DFT results

DFT-HSE06 run on YAu3B2 in P6/mmm, #191 finished: volume = 15.4 Å³/atom
DFT-HSE06 run on Cs3RhF6 in R-3, #148 finished: volume = 21.7 Å³/atom
DFT-PBEsol run on TiCr2AlC2 in P63/mmc finished: volume = 10.6 Å³/atom
EAM (force field) run on Pt7Pd in Fm-3m, at 6 GPa finished: volume = 14.7 Å³/atom
DFT (LDA) run on Ga4SbBi3 in P-43m, #215 finished: volume = 29.8 Å³/atom
DFT-PBEsol run on YbPt in Pm-3m, #221, biaxially strained by +2.4% in the (111) plane finished: volume = 19.3 Å³/atom [lab value: unstrained YbPt (Pnma): volume 20.63 Å³/atom (diffraction)]
DFT-HSE06 run on In3GaP2As2 in Amm2, #38 finished: volume = 25.6 Å³/atom
DFT-HSE06 run on TlRhS2 in R3m finished: volume = 20.3 Å³/atom
PET-OMat-S (machine-learned potential) run on Co2Pt2Ni in Imm2, #44 finished: volume = 13.0 Å³/atom
r2SCAN+D3(BJ) run on HfSn2Te6 in C2/m, #12, -1% strain applied along the [001] axis finished: volume = 32.1 Å³/atom
MACE-MPA-0 (machine-learned potential) run on Lu3Ru2Pt in P4/mmm, #123 finished: volume = 18.8 Å³/atom
DFT-PBEsol run on BaCu4Se3 in Cmcm, #63 finished: volume = 19.2 Å³/atom